When YSc2InN (P4/mmm, tetragonal) (+3% biaxial strain in the (100) plane, other dimensions held) is calculated with r2SCAN+rVV10, the theoretical bandgap is 0.0 eV.
When MgCd3Zn2Se6 (Cm, monoclinic) (-0.5% biaxial strain in the (001) plane) is calculated with DFT-r2SCAN, the theoretical bandgap is 1.5 eV.
When MgZn3SeTe3 (P3m1, trigonal) (on the lattice of MgCd3SeTe3) is calculated with M06-SX, the theoretical bandgap is 1.3 eV.
When Si7C5Ge2 (R3m, rhombohedral) (at 2 GPa) is calculated with DFT-HSE06, the theoretical bandgap is 0.0 eV.
We ran DFT-PBEsol on 4H-Ag (P63/mmc, hexagonal) (+2% uniaxial strain along [11-20], other dimensions held) and found that its theoretical bandgap is 0.0 eV. When unstrained Ag (Fm-3m) is measured, the band gap is 0 eV (a metal, no gap).
When ordered Cd0.25Hg0.75Te (I-42m, tetragonal) (+2% biaxial strain in the (100) plane, other dimensions held) is calculated with HISS+SOC, the theoretical bandgap is 0.2 eV.
We ran DFT-PBEsol on Lu9Al3O2 (P-3m1, trigonal) and found that its theoretical bandgap is 0.0 eV.
We ran DFT-HSE06 on Fr2AsOF5 (I4mm, tetragonal) (-2.4% uniaxial strain along [110]) and found that its theoretical bandgap is 5.2 eV.
When CaAgGa3 (I-4m2) is calculated with DFT-PBEsol, the theoretical bandgap is 0.0 eV.
We ran DFT-HSE06 on AgAlSe2 (Amm2, orthorhombic) and found that its theoretical bandgap is 0.0 eV. When AgAlSe2 (I-42d) is measured, the band gap is 2.55 eV.
We ran PBEsol+DMFT on Lu4Sc2RhO12 (P1, triclinic) and found that its theoretical bandgap is 0.4 eV.
We ran PBEsol+DMFT on Mn3CoNi4 (P4/mmm) (+3% biaxial strain in the (001) plane) and found that its theoretical bandgap is 0.0 eV.
We ran r2SCANh on In5As2P2Sb (P1, triclinic) (P1 order with 44% unlike pairs) and found that its theoretical bandgap is 0.7 eV.
We ran HISS on cubic KNbO3 (+1% uniaxial strain along [001]) and found that its theoretical bandgap is 3.5 eV.
When CsMg4SbAs2 (P4/mmm, tetragonal) is calculated with DFT-r2SCAN, the theoretical bandgap is 1.4 eV.
We ran DFT-PBEsol on SnTiO3 (I4/m) and found that its theoretical bandgap is 1.1 eV. Experiment gives SnTiO3 (R-3) a band gap of 1.82 eV (powder, diffuse reflectance).